Formula	Symmetry	System	Method	Remark	Result	measured
Al4P3As	Cm	+3.6% biaxial strain in the (001) plane, other dimensions held	PBE0@PBE	-	calculated minimum direct band gap 3.046 eV	-
zinc-blende GaAs	F-43m	+3% biaxial strain in the (001) plane	GFN1-xTB (tight binding)	-	V/N 24.7 Å³ per atom	unstrained GaAs (F-43m): volume 22.59 Å³/atom (diffraction)
C54 TiSi2	Fddd	-	rSCAN	-	N(E) within ~0.2 eV of EF 0.336 states/eV per atom	-
Fe2Pt3Ni3	Pmmm	-	EAM (force field)	-	V/N 12.1 Å³ per atom	-
IrVO3	R3c	-	PBE	not the ground state	calculated band gap 0.24 eV	-
WMo3S8	Imm2	+1.6% biaxial strain in the (010) plane	TPSS	-	electron effective mass 0.63 m₀	-
BaCuPbO4	I4mm	+1.5% biaxial strain in the (100) plane	PBEsol	doubtful	strain perpendicular to the (100) plane -1.089 %	-
CsPt2Se3	R-3m	+1% biaxial strain in the (0001) plane	HSE06@PBE	-	calculated band gap 1.62 eV	-
MoTaS4	P-6m2	on the lattice of MoReS4	LDA	-	N(E) within ~0.2 eV of EF 0.391 states/eV per atom	-
Ir2B3	C2/m	+1.5% uniaxial strain along [001]	r2SCAN	-	N(E) within ~0.2 eV of EF 0.300 states/eV per atom; strain energy 1.147 meV atom⁻¹; tension-positive uniaxial stress 1.935 GPa	-
Ni2Ag3	P-3m1	-	PET-OMat-S (machine-learned potential)	-	second-order elastic constant C11 131.0 GPa; second-order elastic constant C12 114.0 GPa; second-order elastic constant C13 54.98 GPa; second-order elastic constant C33 192.0 GPa; second-order elastic constant C44 24.93 GPa	-
BaSrHfZrO6	R-3m	-1% uniaxial strain along [1-100]	PET-MAD-S 1.6 (machine-learned potential)	-	strain energy 1.111 meV atom⁻¹; tension-positive uniaxial stress -2.440 GPa	-